| compound | symmetry | system | method | result | measured |
|---|---|---|---|---|---|
| L12 Pd3Ti | - | at the lattice parameters of TiZn3 | MACE-MPA-0 (machine-learned potential) | lowest optical phonon at the zone centre (negative if imaginary) 145.3 cm⁻¹ | - |
| rhombohedral CdGeMgO6Si | R3 | under biaxial strain of +1.5% in the (0001) plane | r²SCAN | lattice constant a 5.023 Å; lattice constant c 14.09 Å; density 5.395 g/cm³; mean distance to the nearest neighbour 1.886 Å; shortest distance from Mg to its first shell of neighbours 2.060 Å; longest distance from Mg to its first shell of neighbours 2.224 Å | - |
| trigonal CdHgS4Zn2 | P3m1 | - | PBE | elastic constant C13 38.69 GPa; elastic constant C33 113.8 GPa; elastic constant C44 19.46 GPa; Poisson's ratio (Hill average) 0.330; longitudinal speed of sound in a polycrystal 4.139 km/s; transverse speed of sound in a polycrystal 2.083 km/s | - |
| Mg2PBr | P-6m2 | +4.5% shear strain between [1-100] and [11-20] | PBE | mean electron effective mass 0.29 electron masses | - |
| tetragonal La2LiNi2 | P4/mbm | - | PBE | largest spin moment on one atom 0.000 μB | - |
| rhombohedral BST 50/50 | R3m | under biaxial strain of -1% in the (0001) plane | HSEsol | calculated band gap 3.5 eV | Ba0.5Sr0.5TiO3 (alloy, Pm-3m): optical gap = 3.96 eV (film) |
| cubic Ba2CoO6W | Fm-3m | - | PBEsol | density 7.895 g/cm³; mean distance to the nearest neighbour 2.131 Å; lattice constant a 8.021 Å; mean distance from the Co site to its 6 nearest neighbours 2.073 Å | a = 8.108 Å (diffraction) |
| hexagonal dinickel germanide | P63/mmc | +3% [0001] uniaxial strain, lateral dimensions fixed | r²SCAN | density of states within about 0.2 eV of the Fermi level 0.599 states/eV per atom | - |
| cubic BiCoZr | F-43m | - | PBE | mean electron effective mass 1.67 electron masses | - |
| L10 iron palladium | - | - | r²SCAN | formation energy -0.1 eV per atom | - |
| monoclinic CdO8W2Zn | P2 | - | LDA | formation energy -2.2 eV per atom | - |
| rocksalt magnesium sulphide | - | under biaxial strain of -1% in the (001) plane | LDA | lowest optical phonon at the zone centre (negative if imaginary) 237.4 cm⁻¹; mean electronic relative permittivity 5.510; long-wavelength refractive index (mean over directions) 2.347; birefringence (extraordinary less ordinary index) 0.009 | unstrained MgS (Fm-3m): refractive index = 2.268 (at 589 nm, 298 K); unstrained MgS (rock-salt, Fm-3m): electronic permittivity = 5.11 |